First-principles data

At the HSEsol level, a sheet of GeS shows a calculated smallest direct gap of 1.075 eV.

At the r²SCAN level, orthorhombic Ba2RuNbO6 (space group Pmmm) shows a magnetic moment of 0.12 μB per atom.

According to GGA-PBE, orthorhombic Pb2BiNbO6 (space group Amm2) (-1% uniaxial strain along [001]) has an energy relative to the unstrained cell of 0.224 meV/atom and a uniaxial stress, positive in tension of -0.163 GPa.

According to GGA-PBEsol, ilmenite-type lithium tantalate has a calculated band gap of 4.35 eV. Measurements on LiTaO3 (R3c) find a band gap of 4.5 eV (UV absorption edge).

At the optB88-vdW level, trigonal Zr4Al2CO (space group P312) (remark: doubtful: it includes the strain energy of another functional's geometry) shows an energy relative to the P-3m1 order of -40.55 meV/atom.

According to r²SCAN, cubic SnSi2 (space group Fm-3m) (remark: doubtful: it includes the strain energy of another functional's geometry) has a formation energy of 0.88 eV per atom.

At the DFT-LDA level, trigonal ScGa2N3 (space group P3m1) shows a calculated band gap of 2.14 eV.

According to r²SCAN, monoclinic Y3Sc2In3N8 (space group Cm) has a hole mass (harmonic mean over directions) of 0.558 m_e.